| crystal | space group | system | observed | method | remark | result |
|---|---|---|---|---|---|---|
| cubic HfSiO$_{4}$ (hafnium(IV) silicate) | F$\bar{4}$3m | keeping the TiSiO$_{4}$ lattice | unstrained HfSiO4 (amorphous): band gap = 6.0 eV | B3LYP | - | theoretical E$_{g}$ 6.7 eV |
| PdSe2 | Pa-3 | -2% uniaxial strain along [111] | - | PET-MAD-S 1.6 (machine-learned potential) | - | strain energy E$_{s}$ 1.662 meV atom⁻¹; uniaxial stress (tension positive) -1.294 GPa |
| tetragonal Au1 La2 Mn3 Si4 | P$\bar{4}$m2 | - | - | PBEsol | - | DOS near E$_{F}$ (about ±0.2 eV) 0.681 states/eV per atom; DOS spin polarization near E$_{F}$ -18.90 %; largest local magnetic moment (spin contribution) 2.947 μ_B |
| rhombohedral Mg3 O4 Zn1 | R$\bar{3}$m | under uniaxial strain of -1% in the [11$\bar{2}$0] direction | - | MACE-MPA-0 (machine-learned potential) | - | V/N 10 Å³ per atom |
| TlGa3AlAs5 | R3m | - | - | PET-MAD-S 1.6+D3(BJ) (machine-learned potential) | - | V/N 24 Å³ per atom |
| monoclinic Co3 Li4 Mn1 O8 | P2/m | - | - | optB86b-vdW+U | doubtful: the run may have ended in a false, metastable or unconverged electronic or spin state | net spin moment 0.9 μ_B/atom |
| tetragonal Ga6 In1 N8 Y1 | P$\bar{4}$2m | - | - | PBE | - | ρ 5.842 g/cm³; avg. NN distance r$_{NN}$ 2.019 angstrom; lattice constant a 4.707 angstrom; cell length c 9.419 angstrom; Y-site bond length averaged over the 4 nearest neighbours 2.199 angstrom |
| rhombohedral In1 N7 Sc3 Y3 | R3m | - | - | PBE | - | m$_{h}$* (harmonic average over directions) 0.649 m_0 |
| orthorhombic TiSi (titanium monosilicide) | Cmmm | (010) in-plane biaxial strain of +3% | - | RPBE | - | DOS near E$_{F}$ (about ±0.2 eV) 0.539 states/eV per atom; mean in-plane stress σ$_{∥}$ (positive = tensile) 3.379 GPa |
| rhombohedral Br12 Cs4 Ga1 Nb1 | R$\bar{3}$m | - | - | PBE | - | heat of formation -1.4 eV/atom |
| tetragonal silver indium disulfide | - | - | - | r2SCAN | - | effective mass of electrons 0.13 m_0 |
| Li8Ni2Ge3 | R-3c | - | - | PBE | - | largest local magnetic moment (spin contribution) 0.000 μ_B |
| rhombohedral CoAl (cobalt monoaluminide) | R$\bar{3}$m | FM spin arrangement | - | BLYP | - | net spin moment 0.4 μ_B/atom |
| rock salt titanium(IV) carbide | Fm$\bar{3}$m | - | volume = 10.13 Å³/atom (diffraction) | PBE | - | V/N 10 Å³ per atom |
| trigonal Al2 N1 P1 | P$\bar{3}$m1 | - | - | PET-OMAD-S (machine-learned potential) | doubtful: it includes the strain energy of another functional's geometry | heat of formation -0.3 eV/atom |
| rhombohedral As2 Ga2 In3 Sb3 | R3m | - | - | PBE+D3 | - | V/N 31 Å³ per atom |
| CoCl$_{2}$ (cobaltous chloride) | - | freestanding sheet | - | HSEsol | - | theoretical E$_{g}$ 4.0 eV |
| gamma-copper monoiodide | F$\bar{4}$3m | (111) in-plane biaxial strain of -2% | unstrained CuI (F-43m): volume = 27.74 Å³/atom (diffraction) | GFN1-xTB (tight binding) | - | V/N 29 Å³ per atom |
| monoclinic Al1 Ga1 N2 | Cm | (100) in-plane biaxial strain of -2% | - | PBEsol | - | lattice constant a 11.70 angstrom; length of lattice vector b 3.084 angstrom; cell length c 7.308 angstrom; ρ 4.866 g/cm³; avg. NN distance r$_{NN}$ 1.888 angstrom; minimum first-shell distance around N 1.866 angstrom |
| zinc blende tin monocarbide | - | - | - | PBE | - | Hill-averaged Poisson ratio 0.210; empirically estimated Vickers hardness 12.18 GPa; longitudinal wave velocity of the polycrystalline aggregate 5.844 km s⁻¹; isotropic aggregate V$_{S}$ 3.540 km s⁻¹; Debye characteristic temperature from elastic data 454.2 K |
| monoclinic Al1 As2 Ga2 P1 | Pm | (001) in-plane biaxial strain of +2% | - | HSE06@PBE | - | theoretical E$_{g}$ 1.6 eV |
| trigonal Ge2 S5 Sb1 Sc1 | P3m1 | - | - | LDA | - | theoretical direct band gap 0.794 eV |
| orthorhombic Pb2 Ti1 Zr1 | Pmma | under uniaxial strain of +3% in the [100] direction | - | revPBE+SOC | - | theoretical E$_{g}$ 0.0 eV |
| hexagonal Cd1 Zn1 | P$\bar{6}$m2 | - | - | PBEsol | - | DOS near E$_{F}$ (about ±0.2 eV) 0.264 states/eV per atom; mean Fermi speed 12.66 10⁵ m/s |